{"compound": "NaTiON", "space_group": "Pmmn", "method": "evGW0 from PBE", "minimum direct band gap (evGW0) [eV]": 1.88}
{"compound": "ordered Cs0.5Li1.5S", "space_group": "C2/m", "method": "evGW0 from r2SCAN", "minimum direct band gap (evGW0) [eV]": 5.58}
{"compound": "Li2GeO3", "space_group": "P61", "method": "evGW0 from r2SCAN", "minimum direct band gap (evGW0) [eV]": 7.00, "experiment": "Li2GeO3 (Cmc21): optical gap = 6.0 eV"}
{"compound": "indium titanium tantalum oxide (InTiTaO6)", "space_group": "Pna21", "method": "evGW0 from r2SCAN", "minimum direct band gap (evGW0) [eV]": 5.86}
{"compound": "magnesium vanadium nitride (Mg2VN3)", "space_group": "Cc", "method": "evGW0 from r2SCAN", "minimum direct band gap (evGW0) [eV]": 4.11}
{"compound": "Rb2PdPt2Te4", "space_group": "Fmmm", "method": "evGW0 from PBE", "minimum direct band gap (evGW0) [eV]": 1.20}
{"compound": "Li2BaGeO4", "space_group": "I-42m", "method": "evGW0 from r2SCAN", "minimum direct band gap (evGW0) [eV]": 7.01}
{"compound": "zinc vanadium nitride (Zn2VN3)", "space_group": "Cmc21", "method": "evGW0 from r2SCAN", "minimum direct band gap (evGW0) [eV]": 2.90, "experiment": "Zn2VN3 (alloy, P63mc): band gap = 2.15 eV (film, optical transmittance edge)"}
{"compound": "BaMgH2F2", "space_group": "Cmc21", "method": "evGW0 from r2SCAN", "minimum direct band gap (evGW0) [eV]": 5.69}
{"compound": "vacancy-ordered double perovskite Rb2TeCl6", "method": "evGW0 from r2SCAN", "minimum direct band gap (evGW0) [eV]": 4.81}
{"compound": "CaGeN2", "space_group": "I-42d", "method": "evGW0 from r2SCAN", "minimum direct band gap (evGW0) [eV]": 4.52}
{"compound": "rubidium mercury telluride (Rb2HgTe2)", "space_group": "Ibam", "method": "evGW0 from r2SCAN", "minimum direct band gap (evGW0) [eV]": 2.85}
{"compound": "InSiHS", "space_group": "P-3m1", "method": "evGW0 from r2SCAN", "minimum direct band gap (evGW0) [eV]": 1.94}
{"compound": "potassium zinc arsenide (KZnAs)", "space_group": "P-6m2", "method": "evGW0 from r2SCAN", "minimum direct band gap (evGW0) [eV]": 1.46}
{"compound": "gallium selenide (GaSe)", "space_group": "P-3m1", "method": "evGW0 from r2SCAN", "minimum direct band gap (evGW0) [eV]": 2.19, "experiment": "GaSe (P-6m2): smallest direct gap = 2.13 eV (10 K, quoted from Cingolani 1988)"}
{"compound": "Tl2Te2Se", "space_group": "Pnma", "method": "evGW0 from r2SCAN", "minimum direct band gap (evGW0) [eV]": 1.32}
{"compound": "lithium gallium oxide (LiGaO2)", "space_group": "I-42d", "method": "evGW0 from r2SCAN", "minimum direct band gap (evGW0) [eV]": 6.50, "experiment": "LiGaO2 (orthorhombic, Pna21): band gap = 5.6 eV"}
{"compound": "ZnRh2O4", "space_group": "Fd-3m", "method": "evGW0 from r2SCAN", "minimum direct band gap (evGW0) [eV]": 2.57, "experiment": "band gap = 2.1 eV (normal spinel, approximate value, ligand-field gap)"}
{"compound": "Cs2TeSe4", "space_group": "Cmcm", "method": "evGW0 from r2SCAN", "minimum direct band gap (evGW0) [eV]": 2.24}